Simulation summary

Tl2MnSnSe4 (space group I-42m) was studied in CAM-B3LYP, where its theoretical band gap equals 3.74 eV. MgCd2O3 (space group P-3m1) was studied in AK13, where its theoretical band gap equals 1.69 eV. Within DFT (PBEsol), NiCu4In (space group P6/mmm) is found to have a theoretical band gap of 0.00 eV. CaCd3F4Cl4 (space group Pm) was studied in rVV10, where its theoretical band gap equals 2.96 eV. Within HSE06 hybrid DFT, Ga5N2PAs2 (space group R3m) is found to have a theoretical band gap of 0.00 eV. Within HISS, 2H-NbSe2 (space group P63/mmc) (+4.5% biaxial strain in the (0001) plane, other dimensions held) is found to have a theoretical band gap of 0.00 eV. Experimentally, unstrained NbSe2 (P63/mmc) has a band gap of 0 eV (a metal, no gap). Within r2SCAN meta-GGA, Mg3STe2 (space group P-3m1) (-1% (10-10) biaxial strain) is found to have a theoretical band gap of 0.97 eV. InAl2GaAs2Sb2 (space group Pm) (+1.5% (010) biaxial strain) was studied in QSGW, where its theoretical band gap equals 1.03 eV. Zr4Sc2C3 (space group C2/m) was studied in HISS, where its theoretical band gap equals 0.00 eV. Within evGW0@r²SCAN, spinel MgAl2Se4 is found to have a theoretical band gap of 2.97 eV. Within HSE06 hybrid DFT, chalcopyrite CuInS2 (space group I-42d) is found to have a theoretical band gap of 1.29 eV. In the lab, it shows a band gap of 1.53 eV (chalcopyrite). Within LDA (VWN), MnTe2 (space group P63/mmc) (remark: not the ground state) is found to have a theoretical band gap of 0.00 eV. CaPdAlGe (space group R3m) was studied in HSE06 hybrid DFT, where its theoretical band gap equals 0.00 eV. Within SCAN, wurtzite GaP (space group P63mc) is found to have a theoretical band gap of 1.75 eV. In experiments on GaP (P63mc), the band gap is 2.19 eV (nanostructure, film, 10 K, photoluminescence excitation). BaMg3O4 (space group Cmmm) was studied in DFT-LDA, where its theoretical band gap equals 2.16 eV. Within LDA (VWN), Rb2K2OBr2 (space group I4/mmm) is found to have a theoretical band gap of 0.79 eV. Mg2IrPtCu4 (space group I4/mmm) was studied in HSE06 hybrid DFT, where its theoretical band gap equals 0.00 eV. Within HISS, CuZn2GaS4 (space group I-4) is found to have a theoretical band gap of 3.14 eV. Within HSE06 hybrid DFT, Ta5NbC3 (space group P3m1) is found to have a theoretical band gap of 0.00 eV. Within CAM-B3LYP, BiAlO3 (space group P4mm) (under 10 GPa) is found to have a theoretical band gap of 5.67 eV. Within HSE06 hybrid DFT, BaSI (space group C2/m) is found to have a theoretical band gap of 2.58 eV. Within HSE06+D3, HfBr4 (space group P2/c) is found to have a theoretical band gap of 4.41 eV. Al6P5As (space group P3m1) (at 1 GPa) was studied in HSE06 hybrid DFT, where its theoretical band gap equals 1.96 eV. Y2Se2Te (space group Immm) was studied in DD-r²SCANH, where its theoretical band gap equals 2.61 eV. Within DFT (PBEsol), W2RhAl (space group I4/mmm) (cell parameters taken from W2RhCo) is found to have a theoretical band gap of 0.00 eV. Cu2InScO4 (space group P2/m) was studied in HSE06 hybrid DFT, where its theoretical band gap equals 2.71 eV. POF (space group P1) was studied in HSE06+D3(BJ), where its theoretical band gap equals 5.72 eV. Within r2SCAN meta-GGA, InGa2BAs4 (space group R3m) (-2.4% (0001) biaxial strain) is found to have a theoretical band gap of 0.00 eV. Ru4CoNi5 (space group P2/m) was studied in DFT (PBEsol), where its theoretical band gap equals 0.00 eV. chalcopyrite CdSnAs2 was studied in HSE06 hybrid DFT, where its theoretical band gap equals 0.28 eV. Experiment gives it a band gap of 0.22 eV (polycrystal, 98% dense, thermal activation of high-temperature resistivity). LaSeF (space group P63mc) was studied in rMGGAC, where its theoretical band gap equals 3.21 eV. When LaSeF (P4/nmm) is measured, the band gap is 2.3 eV (powder, diffuse reflectance). ZnHfN2 (space group I-42d) (+0.8% biaxial strain in the (001) plane) was studied in HSE06 hybrid DFT, where its theoretical band gap equals 3.29 eV.